First-principles data

r²SCAN+U predicts that A-site-ordered perovskite SrCu3Ti4O12 has a calculated bandgap energy of 1.9 eV. r²SCAN predicts that Ca4RhIn (P-1) has a calculated bandgap energy of 0.0 eV. r²SCANh predicts that LBO (LiB3O5) has a calculated bandgap energy of 8.1 eV. When LiB3O5 (Pna21) is measured, the band gap is 7.78 eV (298 K, direct). G0W0 with spin-orbit coupling gives AuScS2 (R-3m) a calculated bandgap energy of 2.4 eV. DD-r²SCANH predicts that BeAl2SiN4 (Pmn21) has a calculated bandgap energy of 7.5 eV. HSE06 predicts that Ca2Ge (Fm-3m) has a calculated bandgap energy of 1.0 eV. r²SCANh predicts that ZnAlAsS (Pmn21) has a calculated bandgap energy of 2.7 eV. HSE06 gives DySiO (R-3m) (remark: 4f levels left out) a calculated bandgap energy of 1.2 eV. r²SCAN predicts that Mg5(PO4)3F (P63/m) has a calculated bandgap energy of 6.1 eV. DD-r²SCANH with spin-orbit coupling predicts that Tl3AsS3 (R3m) has a calculated bandgap energy of 1.6 eV. HSE06 gives BaAl2Se4 (Cccm) a calculated bandgap energy of 4.0 eV. HSE06 predicts that BaSi4O9 (P321) has a calculated bandgap energy of 6.5 eV. HSE06 predicts that Mg2CdSeS2 (Cmc21) has a calculated bandgap energy of 3.4 eV. HSE06 gives Sr3SiO5 (I4/mcm) a calculated bandgap energy of 5.6 eV. r²SCAN predicts that AlGeTe3 (R-3) has a calculated bandgap energy of 1.4 eV. HSE06 predicts that Zr3N4 (Pnma) has a calculated bandgap energy of 2.0 eV. Experiment gives it a band gap of 1.8 eV (optical absorption).